Simulation summary

| crystal | symmetry | experiment | theory | remark | average volume per atom [Å3/atom] |
|---|---|---|---|---|---|
| BaMoO8P2 | C2/m | volume 14.06 Å³/atom (diffraction) | GGA-PBEsol | - | 14 |
| HfO6Pb2Ti | P4/mmm | - | GGA-PBE | - | 13 |
| hexagonal lithium peroxide | P6_3/mmc | volume 8.37 Å³/atom (diffraction) | GGA-PBE | - | 8 |
| wurtzite aluminum arsenide | - | AlAs (F-43m): volume 22.67 Å³/atom (diffraction) | GGA-PBEsol | doubtful | 23 |
| HgSSeZn | P3m1 | - | MACE-MPA-0 (machine-learned potential) | - | 25 |
| NTi3Tl | Pm-3m | - | GGA-PBE | - | 15 |
| lutetium(III) selenide | Immm | - | PET-MAD-S 1.6 (machine-learned potential) | - | 27 |
| BaThTe4 | C2/m | - | r²SCAN | - | 36 |
| MgPb4S6Sn | P2/m | - | GGA-PBE | - | 25 |
| silicon-I | - | volume 20.02 Å³/atom (diffraction) | LDA | - | 20 |
| MgCd2O3 | Cm | - | r²SCAN | - | 15 |
| cesium cadmium bromide | P6_3/mmc | CsCdBr3 (P63mc): volume 34.87 Å³/atom (293 K, diffraction) | GGA-PBEsol | - | 34 |
| VMoCo2Ni2 | C2 | - | PET-OMat-S (machine-learned potential) | - | 12 |
| zinc indium telluride | I-42m | - | PET-OMat-S (machine-learned potential) | - | 35 |
| GeMn3 | Pm-3m | - | GGA-PBEsol | - | 12 |
| C2HfTi | Pmmn | - | GGA-PBE | - | 11 |